{"compound": "Al4CdP4S", "space_group": "R3m", "method": "LDA", "calculated VBM–CBM gap [eV]": 1.61}
{"compound": "scandium aluminate (ScAlO3)", "space_group": "P2_1/m", "method": "r²SCAN", "heat of formation [eV/atom]": -3.56}
{"compound": "HgMg4Se4Te", "space_group": "Imm2", "method": "PBEsol", "frequency of the lowest Γ-point optical mode (negative values denote imaginary frequencies) [cm-1]": 26.89}
{"compound": "Cu2Hf", "space_group": "P6/mmm", "method": "N12", "remark": "without LO-TO splitting", "top zone-centre optical mode [cm-1]": 243}
{"compound": "SrSnO2", "space_group": "Pmmn", "method": "r²SCAN", "mean atomic volume [Å³/atom]": 21.2}
{"compound": "Fe2Pb2OS2F2", "space_group": "I4/mmm", "system": "(001) plane strained biaxially by -1%", "method": "r2SCAN+rVV10", "magnetic moment per atom [μB per atom]": 0.89}
{"compound": "PbSr4TeSe4", "space_group": "I4/m", "method": "rev-vdW-DF2", "remark": "doubtful: it includes the strain energy of another functional's geometry", "heat of formation [eV/atom]": -1.75}
{"compound": "CsRb2Au3As2", "space_group": "R-3m", "method": "LDA", "CBM effective mass [m₀]": 0.15}
{"compound": "copper selenite (CuSeO3)", "space_group": "P2_1/m", "expt.": "CuSeO3 (monoclinic, P21/c): ordered moment = 0.73 μB (for Cu, 1.5 K, neutron diffraction)", "method": "HSE06", "max. atomic spin moment ms [μ_B]": 0.750}
{"compound": "CuP", "space_group": "Cmcm", "method": "PBEsol", "remark": "doubtful", "average DOS within approximately ±0.2 eV of the Fermi level [states/eV per atom]": 0.390, "Fermi-surface average of vF [10⁵ m/s]": 6.935}
{"compound": "GaInLi2O4", "space_group": "I-4", "method": "r²SCAN", "mean atomic volume [Å³/atom]": 11.8}
{"compound": "rock-salt TaC", "space_group": "Fm-3m", "system": "-1.5% biaxial strain in the (110) plane, other dimensions held", "method": "PET-OMat-S (machine-learned potential)", "strain energy per atom [meV atom⁻¹]": 12.79, "mean in-plane normal stress in the tension-positive convention [GPa]": -12.72}
{"compound": "SrAgSeCl", "space_group": "P4/nmm", "system": "on the lattice of SrAgTeCl", "method": "HSE06", "calculated minimum direct band gap [eV]": 1.728}
{"compound": "ilmenite-type calcium metaplumbate", "space_group": "R-3", "method": "SevenNet-0 (machine-learned potential)", "heat of formation [eV/atom]": -1.83}
{"compound": "GaInCr2O8", "space_group": "Imm2", "system": "in the Mo2InGaO8 lattice", "method": "HISS", "remark": "doubtful: the cell isn't fully relaxed", "magnetic moment per atom [μB per atom]": 0.17}
{"compound": "PdK2S2", "space_group": "Cmc2_1", "method": "r²SCAN", "heat of formation [eV/atom]": -1.08}
{"compound": "TaMg2N3", "space_group": "Cmc2_1", "method": "optB86b-vdW", "remark": "doubtful: it includes the strain energy of another functional's geometry", "total-energy difference E − E_C2/c [meV atom⁻¹]": 56.16}
{"compound": "W2Nd2O9", "space_group": "P-1", "method": "MACE-MPA-0+D3(BJ) (machine-learned potential)", "remark": "without LO-TO splitting", "top zone-centre optical mode [cm-1]": 869}
{"compound": "NiPtNb2", "space_group": "P4/mmm", "method": "PBEsol", "frequency of the lowest Γ-point optical mode (negative values denote imaginary frequencies) [cm-1]": 121.9, "basal-plane resistivity due to electron-phonon scattering at 300 K [micro-ohm cm]": 11.78, "phonon-induced electrical resistivity in the c direction at 300 K [micro-ohm cm]": 9.497, "dimensionless electron–phonon coupling λel-ph": 0.382, "mean free path of electrons at 300 K [nm]": 7.544}
{"compound": "chalcopyrite copper gallium diselenide", "system": "at 1 gigapascals", "expt.": "CuGaSe2 (I-42d) at ambient pressure: volume = 21.76 Å³/atom (293 K, diffraction)", "method": "r²SCAN", "mean atomic volume [Å³/atom]": 21.5}
{"compound": "In3Ga3Sb4As2", "space_group": "P3m1", "method": "PBEsol", "remark": "doubtful", "lattice contribution to the c-axis thermal conductivity at 300 K [W m⁻¹ K⁻¹]": 5.314}
{"compound": "ScB4N5", "space_group": "I-4m2", "method": "MACE-MPA-0 (machine-learned potential)", "heat of formation [eV/atom]": -0.99}
{"compound": "Al2AsSb", "space_group": "P-4m2", "system": "(001) plane strained biaxially by +2.4%", "method": "PBEsol", "strain energy per atom [meV atom⁻¹]": 8.044, "mean in-plane normal stress in the tension-positive convention [GPa]": 2.035}
{"compound": "ferroelectric orthorhombic zirconia", "system": "(010) plane strained biaxially by -0.5%", "expt.": "unstrained ZrO2 (phase not stated): electronic permittivity = 4.8 (from refractive index squared), refractive index = 2.2 (average index)", "method": "r²SCAN", "frequency of the lowest Γ-point optical mode (negative values denote imaginary frequencies) [cm-1]": 122.5, "average high-frequency dielectric constant": 5.044, "directionally averaged long-wavelength refractive index": 2.246}
{"compound": "RhSrSi", "space_group": "P4/nmm", "method": "PBEsol", "average DOS within approximately ±0.2 eV of the Fermi level [states/eV per atom]": 0.510, "Voigt–Reuss–Hill shear modulus [GPa]": 32.66, "Young's modulus (Voigt–Reuss–Hill average) [GPa]": 76.78, "C11 [GPa]": 138.1, "C12 [GPa]": 51.67, "C13 [GPa]": 19.50}
{"compound": "ZnNiBa2As2", "space_group": "P-6m2", "method": "PBEsol", "ν (Hill average)": 0.254, "speed of sound (longitudinal, polycrystalline) [km s⁻¹]": 3.967, "polycrystalline transverse sound velocity [km s⁻¹]": 2.278, "θD from elastic constants [K]": 259.4}
{"compound": "GaAl4N5", "space_group": "Immm", "method": "MS-PBEl", "mean atomic volume [Å³/atom]": 8.6}
{"compound": "ZnSr2S2F2", "space_group": "P-4m2", "method": "PBEsol", "static dielectric constant ε0": 11.3}
{"compound": "Pt2Ge2TeS", "space_group": "P21", "system": "at 20 GPa", "method": "LDA", "calculated minimum direct band gap [eV]": 0.927}
{"compound": "CuZr2B2", "space_group": "Cmmm", "method": "TPSS", "calculated VBM–CBM gap [eV]": 0.00}
{"compound": "Co3Ir3MoTi", "space_group": "P-4m2", "method": "SevenNet-0 (machine-learned potential)", "frequency of the lowest Γ-point optical mode (negative values denote imaginary frequencies) [cm-1]": 72.70}
{"compound": "La4S2TeSeH4", "space_group": "C2/m", "method": "r²SCAN", "average nearest-neighbor distance around Te (CN = 12) [Å]": 3.209, "average nearest-neighbor distance around Se (CN = 12) [Å]": 3.190}